Calculated properties

Crystal & Space group & System & observed & Method & Volume [A^3/atom] \\
\hline
GeGa$_2$Te$_4$ & R-3m & - & - & rev-vdW-DF2 & 27.2 \\
MgZn4O5 & R-3m & -1.5% biaxial strain in the (0001) plane & - & MACE-MPA-0 (machine-learned potential) & 9.9 \\
MnInFeO$_4$ & Imma & - & - & PBE+U & 12.6 \\
In$_2$GaAlSe$_6$ & P-6m2 & - & - & SevenNet-0 (machine-learned potential) & 25.4 \\
Ti$_8$C$_5$ & R-3m & biaxial ε$_∥$ = +1%, (0001) plane & - & PBEsol & 12.2 \\
HgZnTe$_2$ & P3m1 & - & - & Stillinger-Weber (force field) & 30.9 \\
B2 TaMo & - & - & - & MS2 & 16.4 \\
La2Al3In & Pmm2 & -1% biaxial strain in the (001) plane & - & PET-OMAD-S (machine-learned potential) & 23.9 \\
Pt$_4$SiGe$_3$ & Pm & - & - & optB88-vdW & 17.0 \\
SnGe$_2$Si$_2$ & R3m & biaxial ε$_∥$ = -2.4%, (0001) plane & - & PBE & 23.7 \\
SrCaFeNbO6 & F-43m & at 5 GPa & - & PET-OMat-S (machine-learned potential) & 11.8 \\
ZrSnS3Se & P3m1 & at 4.5 GPa & - & PET-OMAD-S+D3(BJ) (machine-learned potential) & 19.8 \\
NbMoSe$_2$S$_2$ & P3m1 & - & - & PBE+D3(BJ) & 19.1 \\
Al2SbAs & P-4m2 & - & - & PBE & 26.7 \\
CdCl$_2$ (cadmium dichloride) & R-3m & biaxial ε$_∥$ = +1.5%, (0001) plane & unstrained CdCl2 (R-3m): volume 24.94 Å³/atom (diffraction) & r²SCAN+D3(BJ) & 25.0 \\
In$_2$PAs & Cm & uniaxial strain ε = -2% along [100] & - & GFN1-xTB (tight binding) & 27.1 \\
V3Mo2B & P4132 & - & - & PBE & 13.3 \\
Cs5RbCl6 & P-3m1 & - & - & PBE+D3(BJ) & 41.6 \\
MgCd$_2$Sn$_3$O$_6$ & P3m1 & - & - & PBE & 17.7 \\
pyrochlore-type lanthanum zirconium oxide & - & uniaxial strain ε = -1.6% along [001] & unstrained La2Zr2O7 (Fd-3m): volume 14.26 Å³/atom (diffraction) & PET-OMAD-S (machine-learned potential) & 14.3 \\
Y$_2$ZrO$_5$ & Pnma & uniaxial strain ε = +2% along [001] & - & MACE-MPA-0 (machine-learned potential) & 14.9 \\
In$_2$AlAs$_3$ & P3m1 & - & - & LDA & 25.7 \\
GeSi3C4 & Pmm2 & - & - & rev-vdW-DF2 & 14.1 \\
Ga$_2$AlPAs$_2$ & P3m1 & - & - & r²SCAN+D3(BJ) & 21.7 \\
n = 3 Ruddlesden–Popper Sr$_4$Ti$_3$O$_{10}$ & - & uniaxial strain ε = +1.6% along [100] & - & PBEsol & 12.6 \\
V$_2$HfSi & Fm-3m & - & - & MACE-MPA-0 (machine-learned potential) & 14.9 \\
Mo4SSe7 & Pm & - & - & CHGNet 0.3.0+D3(BJ) (machine-learned potential) & 19.5 \\
ScInN$_2$ & C2/m & biaxial ε$_∥$ = +2%, (001) plane & - & PBEsol & 12.2 \\
NbMo & Pm-3m & - & - & PBE & 16.8 \\
Sc$_2$BiFeO$_6$ & Cm & biaxial ε$_∥$ = -1%, (001) plane & - & PET-OMat-S (machine-learned potential) & 17.7 \\
Ba$_2$ZrSnO$_6$ & Fm-3m & uniaxial strain ε = -0.75% along [111] & - & PET-OMAD-S (machine-learned potential) & 14.3 \\
TiSiO$_4$ (titanium orthosilicate) & P2 & uniaxial strain ε = -3.6% along [010] & - & SevenNet-0 (machine-learned potential) & 16.5 \\